Calculated properties

In4GaAlP6 in Cm | HSEsol | calculated energy gap: 1.57 eV
PbCl2-type thorium disulphide | HSE03 | calculated energy gap: 1.42 eV
HfWFe4 in P63mc | DFT-PBEsol (remark: doubtful) | calculated energy gap: 0.00 eV
KVSe2 in C2/c, (001) surface, 7.8 Å film | optB88-vdW | calculated energy gap: 0.29 eV
scheelite zirconium orthogermanate (001) surface, 10.5 Å thin film | PBE0@PBE | calculated energy gap: 6.66 eV
Cd3S2Se in P3m1 | HSE06@PBE | calculated energy gap: 1.45 eV
tetragonal hafnium(IV) oxide (100) surface, 10.8 Å thin film | DFT-r2SCAN (remark: doubtful: the cells may differ in a second way, such as a distortion that only some of them made, so their differences needn't come from the stated change) | calculated energy gap: 4.37 eV [expt.: bulk HfO2 (monoclinic, P21/c): band gap 6.0 eV (approximate)]
rock-salt cadmium monosulfide (110) surface in Fm-3m, 5.7 Å thin film | WC | calculated energy gap: 0.00 eV [expt.: bulk CdS (phase not stated): band gap 2.4 eV (bulk crystal)]
SnZrBa2P2Cl2, two-dimensional (2D) nanosheet | GLLB-SC | calculated energy gap: 1.08 eV
SnGe3Se2Te2 in Cm | HSE06@PBE | calculated energy gap: 0.58 eV
NiCoBa2O5 in P4/mmm | DFT-PBEsol | calculated energy gap: 0.00 eV
Ca2Cd2AsPCl2 in Pmm2 | DFT-r2SCAN | calculated energy gap: 0.47 eV
tantalum monophosphide in P-6m2 | revPBE | calculated energy gap: 0.00 eV [expt.: TaP (I41md): band gap 0 eV (metallic, no gap)]
SnHfSr2O6 in I4/m | DFT-HSE06 | calculated energy gap: 6.29 eV
cubic cadmium difluoride | DFT-PBEsol | calculated energy gap: 2.72 eV [expt.: band gap 8.0 eV (cubic fluorite)]
Zr2Pt2GeSi in R3m | DFT-PBE | calculated energy gap: 1.26 eV
Ru2GeSi in P21 | HSEsol (remark: doubtful: the step to a band edge, which was taken from another method's bands, may not hold here) | calculated energy gap: 0.64 eV [expt.: RuSi0.5Ge0.5 (alloy, P213): band gap 0.2 eV (electrical transport)]
MoO3-II in P21/m, sheet, 2 layers | vdW-DF-cx | calculated energy gap: 1.49 eV [expt.: bulk MoO3 (α, orthorhombic, Pnma): optical gap 3.1 eV (powder, 298 K, approximate, UV-Vis diffuse reflectance)]
aluminum(III) oxide, (0001) surface slab, ca. 9 Å thick, outermost aluminum exchanged for gallium | PBE0@PBE | calculated energy gap: 6.51 eV
Ni3Sn4 in C2/m, (110) surface, 11.6 Å film | optB88-vdW | calculated energy gap: 0.00 eV [expt.: bulk Ni3Sn4 (C2/m): band gap 0 eV (metallic, no gap)]
β-trisilicon tetranitride (0001) surface, 4.4 Å thin film | PBE0@PBE | calculated energy gap: 3.36 eV [expt.: bulk Si3N4 (amorphous): band gap 5.0 eV (stoichiometric)]
HfSn3Te8, sheet | DFT (LDA) | calculated energy gap: 0.00 eV
Ga3InSe2S2 in Pm | HSE06@PBE | calculated energy gap: 1.71 eV
Si2CGe (11-20) surface in P3m1, 3.4 Å thin film | DFT-PBEsol | calculated energy gap: 0.61 eV